DFT results

Q: What does MACE-MPA-0 (machine-learned potential) give for CdSc$_{2}$SnO$_{6}$ (No. 187) (pressurized to 3 GPa)?
A: The volume is 13.3 A^3/atom.

Task: estimate the MACE-MPA-0 (machine-learned potential) result for Ga4Al2SbAs5 (P3m1).
Answer: volume 24.5 A^3/atom

Task: estimate the revPBE result for RbAu (No. 221) (-3% biaxial strain parallel to (001)).
Answer: volume 35.2 A^3/atom
When unstrained RbAu (Pm-3m) is measured, the volume is 34.41 Å³/atom (293 K, diffraction).

Q: What does MACE-MPA-0+D3(BJ) (machine-learned potential) give for BaAl2ZrO6 (R32)?
A: The volume is 11.0 A^3/atom.

Q: What does rigid-ion Morse (force field) give for tetragonal BaTiO$_{3}$ (No. 99) (-1% biaxial strain parallel to (001)) (remark: doubtful)?
A: The volume is 12.7 A^3/atom.
Experimentally, unstrained BaTiO3 (P4mm) has a volume of 12.86 Å³/atom (diffraction).

Q: What does PBE+rVV10L give for SnSeTe (No. 164)?
A: The volume is 29.3 A^3/atom.

Task: estimate the GGA-PBEsol result for In4GaN5 (Imm2).
Answer: volume 14.6 A^3/atom

Task: estimate the SevenNet-l3i5 (machine-learned potential) result for α-BiFeO$_{3}$ (+0.75% biaxial strain parallel to (0001)).
Answer: volume 13.1 A^3/atom
In the lab, unstrained BiFeO3 (R3c) shows a volume of 12.48 Å³/atom (diffraction).

Task: estimate the PBE+D3(BJ) result for Mo$_{2}$S$_{2}$SeTe (No. 156) (+2% axial strain in the [11$\bar{2}$0] direction).
Answer: volume 19.6 A^3/atom

Q: What does GGA-PBE give for GeSi$_{6}$C$_{7}$ (No. 160) (+1% axial strain in the [11$\bar{2}$0] direction)?
A: The volume is 10.8 A^3/atom.

Q: What does non-SCC DFTB (tight binding) give for alpha-cristobalite SiO$_{2}$ (+2% axial strain in the [110] direction)?
A: The volume is 13.8 A^3/atom.
In experiments on unstrained SiO2 (P41212), the volume is 14.35 Å³/atom (diffraction).

Q: What does MACE-MPA-0 (machine-learned potential) give for Ge$_{2}$BiSb$_{3}$Te$_{8}$ (No. 8) (pressurized to 3 GPa)?
A: The volume is 28.9 A^3/atom.